Computed values

MgTe (Fm-3m), +1.5% biaxial strain in the (001) plane, other dimensions held by GLLB-SC → calculated VBM–CBM gap 1.70 eV; vs measured: unstrained MgTe (phase not stated): band gap = 3.49 eV
ScNb4Cu (P4/mmm), on the lattice of ScZr4Cu by DFT-HSE06 → electronic density of states near the Fermi level (within about 0.2 eV) 1.137 states/eV per atom
ferroelectric LiNbO3 (R3c), -1.2% uniaxial strain along [0001] by DFT-PBEsol → calculated VBM–CBM gap 3.51 eV; vs measured: unstrained LiNbO3 (R3c): optical gap = 3.8 eV (single crystal, onset of fundamental absorption, approximate)
Hf4CB3 (Pm-3m, #221) by DFT-HSE06 → volume per atom 13.6 Å³/atom
Ac4N2Se2O (Cm, #8) by DFT-r2SCAN (remark: doubtful) → hole conductivity effective mass (directional harmonic mean) 2.376 m0
Sn4PN7 (R3, #146) by DFT-PBEsol → alloy formation enthalpy from the Pa-3 parent compounds SnN2 and SnP2 112.0 meV per atom
WC-type VN by HSEsol → calculated VBM–CBM gap 0.00 eV; vs measured: VN (NaCl type, Fm-3m): band gap = 0 eV (a metal, no gap)
Sr2AgO2I (R-3m, #166) by DFT-r2SCAN → electron effective mass m* 0.60 m0
PtAg3 (Pm-3m, #221), +1% uniaxial strain along [111] by DFT-HSE06 → calculated VBM–CBM gap 0.00 eV
anatase-type ZrO2, at 12 GPa by DFT-PBEsol → volume per atom 13.4 Å³/atom; vs measured: ZrO2 (P21/c) at ambient pressure: volume = 11.73 Å³/atom (298 K, diffraction)
MgAg2SnS4 (P-42m, #111) by SOGGA → elastic tensor component C13 56.54 GPa, elastic tensor component C33 75.86 GPa, elastic tensor component C44 20.99 GPa, ν_VRH 0.391, isotropic aggregate VP 4.326 km s⁻¹, polycrystalline shear wave velocity 1.832 km s⁻¹
BeZnSe2 (Cm, #8) by r2SCAN+D3(BJ)-ATM → direction-averaged optical dielectric constant 5.986, zero-frequency electronic refractive index (directional average) 2.447